Computed values

At the MS2 level, hexagonal Zn2AsI (space group P-6m2) (under 2 GPa pressure) shows a density of states at the Fermi energy of 0.188 states/eV per atom and a Fermi-surface average of vF of 6.190 10⁵ m/s. According to PBEsol, cubic TaPtSi (space group F-43m) has a ΔHf of -0.32 eV atom⁻¹. At the PBE+D3(BJ) level, LuCu2Li (space group Fm-3m) shows a ΔHf of -0.06 eV atom⁻¹. According to SCAN, Ru2Co4InAl (space group R-3m) (remark: doubtful: it includes the strain energy of another functional's geometry) has a ΔHf of -0.09 eV atom⁻¹. At the PET-OMat-S (machine-learned potential) level, cubic BaCuInH6 (space group F-43m) (remark: without LO-TO splitting) shows a highest-frequency Γ mode without LO–TO splitting of 985 cm-1. According to PBE, orthorhombic Hf3MoN4 (space group Pmn21) (+2.4% strain along [001], no Poisson relaxation) has a near-Fermi-level density of states (DOS, window half-width ≈ 0.4 eV) of 0.394 states/eV per atom. According to PBEsol, rhombohedral Co3PtSi4 (space group R3) (+1.2% shear, axes [0001] and [1-100]) has an average nearest-neighbor distance of 2.346 angstrom, a minimum first-shell distance around Pt of 2.412 angstrom and a distance from Pt to its farthest first-shell neighbor of 2.792 angstrom. According to HSE06, rhombohedral PbCdSeTe (space group R3m) (+1.5% uniaxial strain parallel to [11-20]) has a theoretical minimum direct band gap of 1.315 eV. According to PBEsol, orthorhombic ScIn2N3 (space group Cmc21) (-0.5% uniaxial strain parallel to [001]) has a theoretical VBM–CBM gap of 1.59 eV. According to PBEsol, tetragonal Tl-2201 (space group I4/mmm) (-1% uniaxial strain parallel to [001]) has a cell volume per atom of 15.6 Å3/atom. Experiment gives unstrained Tl2Ba2CuO6 (Cmce) a volume of 15.87 Å³/atom (diffraction). According to rigid-ion Morse (force field), Cu2O (space group Pn-3m) (+1.5% biaxial strain in the (001) plane) (remark: without LO-TO splitting) has a highest-frequency Γ mode without LO–TO splitting of 720 cm-1. Measurements on unstrained Cu2O (cuprite, Pn-3m) find a highest zone-centre phonon of 605 cm⁻¹ (single crystal, infrared reflectance with Kramers-Kronig transformation). At the r2SCAN level, orthorhombic In2GaTe2Se (space group Immm) (under 3 GPa pressure) shows a cell volume per atom of 25.7 Å3/atom. According to HSE06, tetragonal PbHfN2 (space group P4/nmm) has a theoretical minimum direct band gap of 1.311 eV. According to r2SCAN+rVV10, LaPbAlNbO6 (space group F-43m) (-1.5% biaxial strain in the (001) plane) has a theoretical VBM–CBM gap of 0.00 eV. At the GFN1-xTB (tight binding) level, cubic In4SbP3 (space group P-43m) (under biaxial strain of +2.4% in the (001) plane, other dimensions fixed) shows a min. optical phonon freq. at Γ (imag. as negative) of 39.57 cm-1. At the PBEsol level, hexagonal Li7Mg (space group P-6m2) ((0001) biaxial strain, ε = +0.8%) (remark: doubtful: the k-mesh, or the interpolation on it, may be too coarse) shows a cell volume per atom of 20.4 Å3/atom. According to PET-MAD-S 1.6 (machine-learned potential), Cu4SbAs (space group P4mm) (+1.5% biaxial strain in the (001) plane) has an elastic strain energy of 2.741 meV atom⁻¹ and a mean biaxial stress (tension positive) of 1.842 GPa. According to PBEsol, rhombohedral nickel stannate (space group R3c) has a cell volume per atom of 10.9 Å3/atom. According to r2SCAN+D3(BJ), trigonal Rb4GaVF12 (space group P-3m1) (-3% uniaxial strain parallel to [0001]) (remark: doubtful) has a reciprocal of the direction-averaged inverse hole effective mass of 6.631 m0. At the PBE level, YCuCoP2 (space group I-4m2) (-1.5% uniaxial strain along [001]) shows a mean ε_trans of 0.480 %. At the PBE level, monoclinic Mg5Se2Te3 (space group Cm) shows a theoretical minimum direct band gap of 2.035 eV. According to PBEsol, LiNbF3 (space group R-3) has a mass per unit volume of 4.965 g cm⁻³, an average nearest-neighbor distance of 1.955 angstrom, an a of 4.672 angstrom, a lattice parameter c of 16.65 angstrom and a mean distance d_avg of the 6 nearest atoms from the Nb site of 2.180 angstrom. According to PBE, orthorhombic YGa2N3 (space group Immm) has an electron effective mass of 0.11 m0. According to PBE, rhombohedral perovskite BiAlO3 (remark: doubtful: it includes the strain energy of another functional's geometry) has a ΔHf of -2.04 eV atom⁻¹. At the PBEsol level, cubic nickel monosilicide (space group P213) (at the lattice parameters of RuSi) shows a near-Fermi-level density of states (DOS, window half-width ≈ 0.2 eV) of 0.412 states/eV per atom. According to PBE, a two-dimensional crystal of GeAsSe (εyy = +2%, other strain components zero, y in-plane and ⊥ shortest lattice vector) has an average nearest-neighbor distance of 2.428 angstrom, a height difference Δz between the highest and lowest atoms of 3.423 angstrom, a minimum first-shell distance around Ge of 2.394 angstrom and a distance from Ge to its farthest first-shell neighbor of 2.518 angstrom. According to LDA, monoclinic SnGeS2Se2 (space group Pm) has a cell volume per atom of 21.5 Å3/atom. According to PBEsol, BaSrHf2O6 (space group P4/mmm) (remark: doubtful) has a reciprocal of the direction-averaged inverse hole effective mass of 1.245 m0. According to rVV10, orthorhombic Ge2TeSe (space group Pmc21) has a reciprocal of the direction-averaged inverse hole effective mass of 0.504 m0, a Voigt–Reuss–Hill shear modulus of 10.47 GPa, a Hill-averaged Young's modulus of 27.53 GPa and a Poisson's ratio (Voigt–Reuss–Hill average) of 0.315. At the PBE+D3(BJ) level, trigonal MgCd2PAs (space group P3m1) shows a min. optical phonon freq. at Γ (imag. as negative) of 82.40 cm-1. According to PBEsol, orthorhombic CoAg2Cu (space group Pmm2) ((001) biaxial strain, ε = +3%) has an a of 2.741 angstrom, a lattice constant b of 4.569 angstrom, a lattice parameter c of 4.586 angstrom, a mass per unit volume of 9.780 g cm⁻³, an average nearest-neighbor distance of 2.616 angstrom and a minimum first-shell distance around Co of 2.621 angstrom. At the PET-MAD-S 1.6 (machine-learned potential) level, a two-dimensional crystal of BiSbS3 shows a mean 2D Young's modulus of 52.57 N/m.